First-principles data

InAl₂Sb₃ [P3m1, trigonal], uniaxial strain ∥ [0001]: +0.5%; PBE+D3; volume: 31.9 Å^3/atom
wurtzite cadmium selenide; LAK; volume: 30.4 Å^3/atom [expt.: volume = 28.05 Å³/atom (diffraction)]
ordered Sc₀.₈In₀.₂N [Immm, orthorhombic]; MACE-MPA-0+D3(BJ) (machine-learned potential); volume: 11.4 Å^3/atom
trigonal Te [P3221]; PBEsol+D3; volume: 31.1 Å^3/atom [expt.: volume = 33.77 Å³/atom (diffraction)]